crystal; space group; case; method; remark; result; lab value
Ba5Ga6; P-6m2; -; TPSS; -; density of states within about 0.4 eV of the Fermi level 0.618 states/eV per atom; -
InAl3Te4; P63mc; -; PBEsol+D3(BJ); -; volume 29.7 Å³/atom; -
MgYAu₂; P6₃/mmc; -; OFR2; -; density of states within about 0.2 eV of the Fermi level 0.619 states/eV per atom; -
SnZr₂Te₃Se₃; P3m1; -; r2SCAN+D3(BJ); -; density of states within about 0.2 eV of the Fermi level 0.188 states/eV per atom; -
Fe₂Pt₅Zn; I4/mmm; -; DFT (LDA); doubtful: it includes the strain energy of another functional's geometry; formation energy -0.24 eV/atom; -
GaCl₃; P1̄; P = 2 GPa; rev-vdW-DF2; -; volume 23.4 Å³/atom; GaCl3 (C2/m) at ambient pressure: volume 29.31 Å³/atom (diffraction)
CdSnO₃; R3̄; in the MgSnO₃ lattice; PET-MAD-S 1.6 (machine-learned potential); -; "elastic constant C44 46.99 GPa; Poisson's ratio (Hill average) 0.400; longitudinal speed of sound in a polycrystal 6.260 km/s; transverse speed of sound in a polycrystal 2.552 km/s; elastic Debye temperature 383.3 K"; unstrained CdSnO3 (perovskite structure, Pnma): longitudinal speed of sound 6.33 km/s (polycrystal), transverse speed of sound 3.38 km/s (polycrystal)
Si6H12N3OP; R3m; -; rVV10; -; "shear modulus (Hill average) 6.42 GPa; Young's modulus (Hill average) 16.42 GPa; elastic constant C11 19.46 GPa; elastic constant C12 5.90 GPa; elastic constant C13 10.13 GPa"; -
Au₂In₂Sb; P3m1; P = 1 GPa; DFT-PBEsol; -; volume 23.5 Å³/atom; -
C₃₄H₂₄S₂; C2/c; -; rVV10; -; "shear modulus (Hill average) 5.21 GPa; Young's modulus (Hill average) 14.01 GPa; Poisson's ratio (Hill average) 0.344"; -
YFeB; P4/nmm; (001) plane strained biaxially by +3%, remaining dimensions unchanged; r2SCAN+rVV10; doubtful: it relaxed to a cell whose proportions differ from the given one's by over 8%; computed band gap 0.00 eV; -
CrRu2Ni9; P4/mmm; -; OFR2; -; magnetic moment 0.92 μB/atom; -
Ge₂O₃; R3̄; -; EV93; -; hole mass (harmonic mean over directions) 0.847 m_e; -
AgCuHgGeSe₄; Aem2; -; DFT-PBEsol; -; formation energy -0.17 eV/atom; -
C₇H₄BrNO; P2₁; -; rVV10; -; computed smallest direct gap 2.485 eV; -
2H-InAgO₂; P6₃/mmc; -; DFT-PBEsol; -; "elastic constant C33 316.9 GPa; elastic constant C44 11.49 GPa; Poisson's ratio (Hill average) 0.382"; -
Ga₂ScAlO₆; C2/m; -; evGW@r2SCAN; -; computed smallest direct gap 4.488 eV; -
monoclinic Cu2GeS3; Cc; -; DFT-r2SCAN; -; formation energy -0.42 eV/atom; formation enthalpy -213.7 kJ/mol (298 K, EMF with Cu4RbCl3I2 solid electrolyte)
Ba4Hf3SnO12; P4/mmm; -; TM; doubtful: it includes the strain energy of another functional's geometry; formation energy -3.27 eV/atom; -
HfMoSi₂C₄; P3m1; in the TiMoSi₂C₄ lattice; DFT-HSE06; -; density of states within about 0.2 eV of the Fermi level 0.145 states/eV per atom; -
Y2Ag4In3; P-3m1; -; PET-OMat-S (machine-learned potential); -; formation energy -0.30 eV/atom; -
CrPt₆Pb; P4/mmm; -; DFT (LDA); -; magnetic moment 0.34 μB/atom; -
YCrFeCoC; Pmmm; -; HISS; -; magnetic moment 1.23 μB/atom; -
Be₃ZnS₃Te; Pm; -; DFT-HSE06; -; computed band gap 2.05 eV; -
SnGa₄S₇; Pc; +2% biaxial strain parallel to (001); DFT-r2SCAN; -; electron effective mass 0.36 m_e; -
Ga₂AlB₂As₅; Cm; -1% biaxial strain parallel to (010); DFT-PBEsol; doubtful: the gap is so narrow that the bands may be inverted; hole mass (harmonic mean over directions) 0.325 m_e; -
Cu₂CrSnSe₄; I4̄2m; -; DFT-PBEsol; -; formation energy -0.20 eV/atom; -
Ti₂Au₂AlIn; P4̄m2; -; DFT-HSE06; -; bulk modulus 127 GPa; -
K2Hg2STeSe; Cm; -; MACE-MPA-0 (machine-learned potential); -; formation energy -0.63 eV/atom; -
Ca₃ScNSb₂; Immm; -; BEEF-vdW; -; density of states within about 0.2 eV of the Fermi level 0.028 states/eV per atom; -
Pt2Ge; P63/mmc; -; DFT-PBEsol; -; density of states within about 0.2 eV of the Fermi level 0.530 states/eV per atom; -
BaCo₂Ge; P6₃/mmc; -; HISS; -; magnetic moment 0.97 μB/atom; -